1. WMoO₆, free-standing 2D crystal, under an in-plane biaxial strain of -0.75%: PBEsol calculated smallest direct gap 2.023 eV
2. trigonal LiCaGaAs₂ (P3m1, #156), biaxial ε∥ = -3.6%, (0001) plane: r2SCAN0 calculated smallest direct gap 1.580 eV
3. hexagonal Al₂BN₃ (P6₃mc, #186): LDA calculated smallest direct gap 4.717 eV
4. Al4SbP3 (P-43m), +2% uniaxial strain along [001]: GW (G0W0@PBE) calculated smallest direct gap 1.125 eV
5. rhombohedral Sc₂GaAlN₄ (R3m, #160), pressure: 9 GPa: PBE calculated smallest direct gap 1.425 eV
6. SnSi7C8 (P3m1): HSE06@PBE calculated smallest direct gap 3.240 eV
7. NaLaSn2O6 (Fm-3m): r2SCAN+D3(BJ) calculated smallest direct gap 2.103 eV
8. trigonal ScInGaN₃ (P3m1, #156): PBEsol calculated smallest direct gap 1.748 eV
9. Ga3AlN4 (R-3m): HSE06 calculated smallest direct gap 3.025 eV; vs experiment: Ga3AlN4 (alloy, P63mc): band gap 3.95 eV (film, 106 nm, 300 K, spectroscopic ellipsometry)
10. α-Si₃N₄, +1.5% shear, axes [11̄00] and [0001]: GFN1-xTB (tight binding) calculated smallest direct gap 5.171 eV; vs experiment: unstrained Si3N4 (P31c): optical gap 5.6 eV (powder, diffuse reflectance edge)
11. BiSbTe3, sheet: PBEsol calculated smallest direct gap 1.051 eV
12. rhombohedral InAl₃As₄ (R3m, #160), biaxial ε∥ = -0.8%, (0001) plane: PBE calculated smallest direct gap 0.785 eV